With DFT (PBEsol), we obtain for InLaS2 (space group #166) (remark: without LO-TO splitting) a highest optical phonon frequency at Γ of 266 1/cm.
With DFT (PBEsol), we obtain for ZrHf2Ba3O9 (space group #164) a formation energy per atom of -3.41 eV atom⁻¹.
Calculations on Ti2GeO6 (space group P-31m) with MACE-MPA-0 (machine-learned potential) yield a lowest Γ-point phonon frequency excluding acoustic modes (imaginary reported as negative) of -51.69 1/cm.
With HSE06 hybrid DFT, we obtain for Rh2HfLa (space group #123) a stiffness matrix element C13 of 106.7 GPa, a stiffness matrix element C33 of 193.2 GPa, a stiffness matrix element C44 of 19.61 GPa, a Poisson's ratio (Voigt–Reuss–Hill average) of 0.402, a vL (polycrystal) of 3.868 km/s and a shear sound speed (polycrystalline) of 1.566 km/s.
Calculations on delafossite silver indium oxide (space group #166) (ε_biax = +1.6% in the (11-20) plane) with HSE06 hybrid DFT yield a calculated band-gap energy of 1.52 eV. Measurements on unstrained AgInO2 (α, delafossite, R-3m) find a band gap of 1.92 eV.
Calculations on AlGaIn3N5 (space group #160) with PET-OMat-S (machine-learned potential) yield an atomic volume of 14.1 A^3/atom.
Calculations on NOClF4 (space group #108) (at 1.5 GPa) with rVV10 (remark: without LO-TO splitting) yield a highest optical phonon frequency at Γ of 2147 1/cm.
With r2SCAN meta-GGA, we obtain for Sn2Si3C4Ge (space group #156) (uniaxially strained by +1% along [11-20], zero transverse strain) (remark: without LO-TO splitting) a highest optical phonon frequency at Γ of 813 1/cm.
Calculations on SrBa3 (space group #225) with AM05 yield a formation energy per atom of 0.00 eV atom⁻¹.
With HSE06 hybrid DFT, we obtain for Ru2ZrSi (space group #225) a calculated lowest direct bandgap of 1.017 eV.
Calculations on platinum (uniaxial strain ε = +1% along [111]) with r²SCAN+rVV10 yield a resistivity–mean free path product in the basal plane of 3.472 10⁻¹⁶ Ω m², a bulk resistivity × MFP, c direction of 3.731 10⁻¹⁶ Ω m², an energy difference ΔE with respect to the unstrained lattice of 0.788 meV/atom and a uniaxial tensile stress (negative in compression) of 1.794 GPa.
Calculations on TaNiCuAl (space group F-43m) with DFT-LDA yield a formation energy per atom of -0.29 eV atom⁻¹.
With DFT (PBEsol), we obtain for HfRb2F4Cl2 (space group #12) a static dielectric constant of 7.5.
Calculations on Sn3N4 (space group R-3m) with r2SCAN meta-GGA yield a directionally averaged hole effective mass (harmonic mean) of 0.116 m₀.
With DFT (PBEsol), we obtain for Li3Ag (space group Cmmm) a density of states within about 0.2 eV of the Fermi energy of 0.388 states/eV per atom, an average vF of 7.316 10⁵ m/s, an orientationally averaged unscreened plasma frequency of 6.702 eV and a direction-averaged ρλ of 9.682 10⁻¹⁶ Ω m².
With HSE06 hybrid DFT, we obtain for InSc2N3 (space group #71) (uniaxial strain ε = +3% along [100]) a calculated lowest direct bandgap of 2.842 eV.
Calculations on SrHOI (space group #186) (at 1.5 GPa) with HSE06 hybrid DFT yield a calculated band-gap energy of 4.79 eV.
With PET-OMAD-S (machine-learned potential), we obtain for Ga2Al3Sb2As3 (space group #8) an atomic volume of 25.0 A^3/atom.
Calculations on indium tantalate (space group #14) with DFT (PBEsol) yield an atomic volume of 12.1 A^3/atom. As measured, InTaO4 (P2/c) has a volume of 11.98 Å³/atom (diffraction).
Calculations on TiSeTe (space group #216) with TASK yield a calculated band-gap energy of 0.00 eV.
Calculations on Si3As4 (space group #227) with LAK yield an atomic volume of 20.3 A^3/atom.
With HSEsol, we obtain for Ti4CO (space group #10) an atomic volume of 12.1 A^3/atom.
Calculations on LaNi3Cu2 (space group P6/mmm) (+2.4% biaxial strain in the (0001) plane) with r²SCAN+SOC yield a density of states within about 0.2 eV of the Fermi energy of 0.560 states/eV per atom, an energy difference ΔE with respect to the unstrained lattice of 11.92 meV/atom and a mean in-plane normal stress in the tension-positive convention of 5.284 GPa.
Calculations on AgNi4La (space group #216) with DFT (PBEsol) yield an isotropic shear modulus μ (Hill approximation) of 52.74 GPa, a Hill-averaged Young's modulus of 140.7 GPa, a stiffness matrix element C11 of 199.4 GPa, a stiffness matrix element C12 of 112.2 GPa, a stiffness matrix element C44 of 59.87 GPa and a Poisson's ratio (Voigt–Reuss–Hill average) of 0.334.
With DFT (PBEsol), we obtain for In2MgGeN4 (space group #6) a Debye characteristic temperature from elastic data of 450.7 K.
Calculations on Mg2Cd3Se5 (space group #160) with HSE06 hybrid DFT yield an atomic volume of 27.9 A^3/atom.
With HSE06+BSE, we obtain for MgAgBO3 (space group #2) an index of refraction at 589 nm (excitons included) of 2.011.
With PET-MAD-S 1.6 (machine-learned potential), we obtain for SnMgAu2Sr (space group #119) (remark: without LO-TO splitting) a highest optical phonon frequency at Γ of 222 1/cm.
Calculations on GaZn2AuBa (space group #107) with DFT (PBEsol) yield a density of states within about 0.2 eV of the Fermi energy of 0.550 states/eV per atom, an isotropic shear modulus μ (Hill approximation) of 14.54 GPa, a Hill-averaged Young's modulus of 40.49 GPa, a stiffness matrix element C11 of 108.7 GPa, a stiffness matrix element C12 of 22.86 GPa and a stiffness matrix element C13 of 55.08 GPa.
With DFT-LDA, we obtain for Pt4AgTiCu4 (space group Pmmm) a calculated band-gap energy of 0.00 eV.
Calculations on YKSSe (space group #160) with DFT (PBEsol) yield a density of 3.736 g/cm^3, an average distance from each atom to its closest neighbor of 2.883 Å, a length of lattice vector a of 4.068 Å, a c of 22.23 Å and a mean distance between the potassium site and the 6 closest atoms of 3.209 Å.
With HSE06 hybrid DFT, we obtain for NaCa2AlS4 (space group I-42m) (remark: doubtful: it relaxed to a cell whose proportions differ from the given one's by over 8%) an average electron effective mass of 0.32 m₀.